Simulation summary

Compound & Space group & System & Functional & IP [eV] & lab value \\
\hline
(100) B1 CdS surface & - & - & r²SCAN+rVV10 & 5.40 & CdS (P63mc): ionisation energy = 7.26 eV (photoemission) \\
(0001) CdIn2S4 surface & #164 & - & r²SCAN+rVV10 & 4.88 & - \\
Ba4Zr3O10 & I4/mmm & (001) surface & r²SCAN+rVV10 & 4.14 & - \\
(0001) Sb2TeCl surface & #166 & - & r²SCAN+rVV10 & 4.15 & - \\